1. MgSe in R3m, +1% uniaxial strain along [1-100]: PET-MAD-S 1.6 (machine-learned potential) volume 26.5 Å³/atom
2. RbAsS2 in Cc, biaxial ε∥ = +2%, (010) plane: DFT (PBEsol) volume 32.3 Å³/atom
3. SiC in Pnnm, at 3 GPa: r2SCAN meta-GGA volume 10.7 Å³/atom [measured: SiC (24-layer polytype, R3m) at ambient pressure: volume = 10.37 Å³/atom (diffraction)]
4. YC in Cmcm: r²SCAN+SOC volume 16.2 Å³/atom
5. ordered In$_{0.4}$Al$_{0.6}$P$_{0.8}$Sb$_{0.2}$ in R3m, -1% biaxial strain in the (11-20) plane: GFN1-xTB (tight binding) volume 23.4 Å³/atom
6. GaAlP2 in I-42d: PBEsol+D3(BJ) volume 20.1 Å³/atom
7. VCu$_{2}$ in Immm: HSE06 hybrid DFT volume 12.1 Å³/atom
8. HfW in Fd$\bar{3}$m: PET-OMAD-S (machine-learned potential) volume 17.7 Å³/atom
9. sinoite (Si$_{2}$N$_{2}$O), -1% uniaxial strain along [001]: PET-OMat-S (machine-learned potential) volume 12.1 Å³/atom [measured: unstrained Si2N2O (Cmc21): volume = 11.82 Å³/atom (diffraction)]
10. ReB in Pnma: DFT (PBEsol) volume 10.1 Å³/atom
11. VPtAl in F$\bar{4}$3m: HISS volume 16.4 Å³/atom
12. Cl$_{3}$F in Cmc2$_{1}$, at 4 GPa: PBEsol+D3 volume 18.1 Å³/atom
13. Bi$_{12}$SnO$_{20}$ in I23: HSE06 hybrid DFT volume 16.5 Å³/atom
14. ordered RbKAgAs$_{0.5}$P$_{0.5}$ in Pm: DFT (PBEsol) volume 29.6 Å³/atom
15. KNa$_{2}$P in R3m: DFT (PBEsol) volume 29.5 Å³/atom
16. PdNi$_{2}$Tl in P4/mmm: HSE06 hybrid DFT (remark: doubtful) volume 15.4 Å³/atom
17. Zn$_{6}$TiO$_{8}$ in Fm$\bar{3}$m: r2SCAN meta-GGA volume 10.3 Å³/atom
18. Ga$_{2}$InNSbAs in Cm: HSEsol+SOC volume 21.0 Å³/atom
19. LaAuZn in P$\bar{6}$m2: WC volume 22.4 Å³/atom
20. ordered AlP$_{0.25}$As$_{0.25}$Sb$_{0.5}$ in Cm: TM volume 25.0 Å³/atom
21. MoNi$_{5}$ in Cmmm, at 2 GPa: r2SCAN meta-GGA volume 11.1 Å³/atom
22. ordered Sc$_{0.5}$Al$_{0.5}$N in R3m, +2% biaxial strain in the (0001) plane: BEEF-vdW volume 13.1 Å³/atom
23. Nb$_{4}$Pt in I4/m: PET-OMat-S (machine-learned potential) volume 17.7 Å³/atom
24. Ge$_{2}$Si in I$\bar{4}$m2: DFT-LDA volume 21.7 Å³/atom
25. MgZrAuAg in F$\bar{4}$3m: optB86b-vdW volume 18.6 Å³/atom
26. MgLa$_{3}$O in Pm$\bar{3}$m: DFT (PBEsol) volume 25.7 Å³/atom
27. K2NaAs in F-43m: DFT-LDA volume 26.3 Å³/atom
28. C11b Cr$_{2}$Al: DFT (PBEsol) volume 12.2 Å³/atom
29. GeSi$_{8}$C in R3m: r²SCAN+rVV10 volume 18.3 Å³/atom
30. BaPdAgCd in R3m: WC volume 26.1 Å³/atom
31. CrMo$_{2}$Fe$_{6}$Si$_{3}$ in Immm: DFT (PBEsol) volume 11.3 Å³/atom
32. MgHg$_{2}$Se$_{2}$Te in Imm2: DFT (PBEsol) volume 29.9 Å³/atom